DFT results

According to LDA, P substituting for Si (site 6 of 7) in Ge3Si7 (Cm) (1 in 21) has a calculated largest spacing between adjacent energy levels near the Fermi level of 0.468 eV and a calculated HOMO-LUMO energy gap ΔEHL of 0.000 eV. Experimentally, Si0.7Ge0.3 (alloy, amorphous) has an optical gap of 1.5 eV (film, hydrogenated (a-SiGe:H), Tauc plot).
According to r2SCAN, the neutral V_{Zr} defect in ZrO2 (Ccce) (+2% biaxial strain in the (110) plane, 24-atom supercell) has a calculated largest spacing between adjacent energy levels near the Fermi level of 3.048 eV and a calculated HOMO-LUMO energy gap ΔEHL of 0.801 eV. Experiment gives undoped ZrO2 (P21/c) a band gap of 5.5 eV.